DFT results

Crystal & Space group & Case & Method & Result & expt. \\
\hline
Hf2CoCu & Fm-3m & - & PBE & shear modulus 46 GPa; Young's modulus 125 GPa & - \\
mercury indium selenide & Fd3̄m & - & r2SCAN+rVV10 & volume 26.6 Å³ per atom & HgIn2Se4 (I-4): volume 28.00 Å³/atom (diffraction) \\
RhPdMn₂La₄O₁₂ & P1̄ & - & r2SCAN+U & volume 12.5 Å³ per atom & - \\
LaKCs₂F₆ & Fm3̄m & - & r2SCAN & shear modulus 14 GPa; Young's modulus 37 GPa & - \\
TlSBr₇ & R3m & - & r2SCAN+rVV10 & formation energy -0.19 eV per atom & - \\
actinium oxyfluoride & R3̄m & - & r2SCAN & magnetic moment 0.00 μB per atom & - \\
CdXe₂Br₂ & P3̄m1 & - & r2SCAN+rVV10 & theoretical band gap 3.85 eV & - \\
EuZnIO6 & P312 & - & the Hubbard-I limit (on PBEsol, with multiplets scaled to measurement) & charge-transfer energy from the filled bands to the 4f shell 2.65 eV; valence of the lanthanide in the Hubbard-I limit 3 & - \\
Al₇O₃N₅ & R3m & - & r2SCAN & magnetic moment 0.00 μB per atom & - \\
vacancy-ordered double perovskite rubidium hexachlorotitanate & - & - & r2SCAN+rVV10 & volume 26.5 Å³ per atom & volume 27.13 Å³/atom (diffraction) \\
aragonite calcium carbonate & Pnma & - & r2SCAN+rVV10 & magnetic moment 0.00 μB per atom & - \\
Na2CaSe2 & Ima2 & - & r2SCAN+rVV10 & volume 25.9 Å³ per atom & - \\
Pd₂TaLi & C2/m & nonmagnetic calculation & r2SCAN & volume 15.4 Å³ per atom & - \\
GdRu3B2 & P6/mmm & - & PBE & magnetic moment 1.13 μB per atom & - \\
PtY & Pm3̄m & - & PBE & shear modulus 39 GPa; Young's modulus 104 GPa & - \\
CaB2S4 & I-4 & - & DD-RSH-CAM & theoretical excess of the least direct gap over the band gap by DD-RSH-CAM 0.21 eV & - \\